Computed values

According to PET-OMAD-S+D3(BJ) (machine-learned potential), trigonal Se (space group P3221) (-4.5% uniaxial strain along [1-100]) has a wavenumber of the lowest-lying optical phonon at the Brillouin zone centre (negative if imaginary) of 135.0 cm⁻¹. At the SevenNet-l3i5 (machine-learned potential) level, Mn (manganese) (space group Fm-3m, cubic) shows a Voigt–Reuss–Hill shear modulus of 111.4 GPa, a VRH Young's modulus of 294.4 GPa, an elastic tensor component C11 of 346.0 GPa, an elastic tensor component C12 of 238.1 GPa, an elastic tensor component C44 of 180.3 GPa and a ν (Hill average) of 0.321. In experiments on Mn (I-43m), the Young's modulus is 191 GPa (293 K, annealed). In experiments on Mn (α, complex cubic, I-43m), the Poisson's ratio is 0.24. In experiments on Mn (α, cubic, I-43m), the shear modulus is 78 GPa. According to PET-OMat-S (machine-learned potential), Cu2Zn (space group I4/mmm, tetragonal) has a heat of formation of -0.06 eV per atom. According to DFT (PBE), Ni9PtFeMn (space group P4mm, tetragonal) (+2% (110) biaxial strain, out-of-plane dimension fixed) has a net spin moment of 1.02 μ_B/atom. At the GFN1-xTB (tight binding) level, 39R-silicon carbide (ε_[0001] = +1.5%, uniaxial) shows a harmonic average of the effective mass of holes over crystal directions of 1.078 m_0. As measured, unstrained SiC (alpha, wurtzite, P63mc) has a hole mass of 1 m_e (300 K). At the PET-OMAD-S+D3(BJ) (machine-learned potential) level, ZnCdS2 (space group P3m1, trigonal) (remark: without LO-TO splitting) shows a highest-frequency Γ mode without LO–TO splitting of 337 cm⁻¹. At the DFT (LDA) level, NbTaO5 (space group Pm, monoclinic) shows a cell parameter a of 3.798 Å, a unit-cell parameter c of 6.715 Å, a calculated density of 6.308 g/cm3, a lattice angle β of the conventional cell of 106.3 ° and a longest O–X distance (X = first-shell neighbor) of 2.221 Å. At the DFT (PBE) level, TiSiO4 (titanium orthosilicate) (space group P2, monoclinic) (remark: doubtful) shows a m_e* of 1.84 m_0. According to GFN1-xTB (tight binding), anatase titanium dioxide (space group I41/amd, tetragonal) (pressure: 2 GPa) has an atomic volume of 10.0 Å³ per atom. In the lab, TiO2 (I41/amd) at ambient pressure shows a volume of 11.37 Å³/atom (298 K, diffraction). According to MACE-MPA-0 (machine-learned potential), Ni4Re (space group I4/m, tetragonal) has a heat of formation of -0.03 eV per atom. According to DFT (PBE), PtFe6Ge (space group P4/mmm, tetragonal) (ε_[001] = -1.6%, uniaxial) has a cell parameter a of 3.792 Å, a unit-cell parameter c of 6.922 Å, a calculated density of 10.06 g/cm3, an average nearest-neighbor distance of 2.548 Å, a d_min(Fe–first shell) of 2.528 Å and a longest Fe–X distance (X = first-shell neighbor) of 2.681 Å. According to PET-MAD-S 1.6 (machine-learned potential), Ni4N (tetranickel nitride) (space group P-43m, cubic) (+2% biaxial strain parallel to (001)) has an atomic volume of 10.5 Å³ per atom. At the PET-OMat-S (machine-learned potential) level, Ga2SrLi2 (space group I4/mmm, tetragonal) (+2% biaxial strain parallel to (001)) shows a wavenumber of the lowest-lying optical phonon at the Brillouin zone centre (negative if imaginary) of 72.47 cm⁻¹. At the DFT (PBEsol) level, GaInSb2 (space group P3m1, trigonal) shows an atomic volume of 31.6 Å³ per atom. At the DFT (LDA) level, Ti2Y2O3S3 (space group P-4m2, tetragonal) (pressure: 5 GPa) shows a net spin moment of 0.00 μ_B/atom. According to DFT (LDA), PbTiCSn (space group P3m1, trigonal) has a density of states within about 0.4 eV of the Fermi energy of 0.618 states/eV per atom. According to optB86b-vdW, Ti2Mo2SeTe7 (space group P3m1) (-1.6% biaxial strain in the (0001) plane) has a computed band gap of 0.00 eV. According to DFT (r2SCAN), Re2S2SeTe (space group P3m1, trigonal) has a density of states within about 0.2 eV of the Fermi energy of 0.566 states/eV per atom, a spin polarization ratio near the Fermi energy of 15.85 % and a maximum local spin moment of 0.646 μ_B. At the PET-OMat-S (machine-learned potential) level, Sn2Cs2Cl3Br3 (space group P4mm, tetragonal) shows an energy relative to the ordered P-4m2 structure of -1.395 meV/atom. According to DFT (PBEsol), CaGa2S4 (calcium thiogallate) (space group Cccm, orthorhombic) has an atomic volume of 21.5 Å³ per atom. As measured, CaGa2S4 (P21/c) has a volume of 22.55 Å³/atom (270 K, diffraction). At the rev-vdW-DF2 level, AlYN2 (space group R-3m, rhombohedral) shows a heat of formation of -1.49 eV per atom. According to DFT (LDA), Fe4N (tetrairon nitride) (space group Pm-3m, cubic) has a ν (Hill average) of 0.307, a v_L (polycrystal) of 7.336 km/s, a transverse acoustic velocity v_T in polycrystalline form of 3.869 km/s and a θ_D from the mean sound velocity of 604.1 K. According to WC, Zn4S3Se (space group P3m1) (at 4.5 GPa) has a computed band gap of 1.70 eV. According to DFT (LDA), GeSi3 (space group P3m1, trigonal) has an atomic volume of 20.3 Å³ per atom. According to WC, LiCuH2 (space group P4/mmm) has a density of states within about 0.2 eV of the Fermi energy of 0.121 states/eV per atom. According to PET-OMat-S (machine-learned potential), Hf2GeSn (space group R3m) has a compression modulus of 84 GPa. According to WC, HfN (hafnium nitride) (space group P63/mmc, hexagonal) (relaxed from the NiAs structure type) (remark: doubtful) has an average Fermi velocity of 5.521 10⁵ m/s. At the DFT (PBE) level, MgS2 (space group R-3m, rhombohedral) (under +1.5% shear between [0001] and [1-100]) shows an energy relative to the unstrained structure of 0.355 meV/atom and a τ_shear of 0.352 GPa. According to vdW-DF2, InYAl2N4 (space group Cm) has an atomic volume of 14.8 Å³ per atom. At the DFT (PBEsol) level, Hf2K2O5 (space group Pnna, orthorhombic) (-0.75% biaxial strain parallel to (001)) shows a longest K–X distance (X = first-shell neighbor) of 2.687 Å and a strain component in the direction normal to (001) of 0.802 %. At the revPBE+D3(BJ) level, Ga3P2Sb (space group P3m1, trigonal) shows an atomic volume of 23.0 Å³ per atom. According to DFT (PBEsol), kesterite-type copper zinc germanium selenide (-0.75% biaxial strain parallel to (001)) has a strain component in the direction normal to (001) of 0.928 %.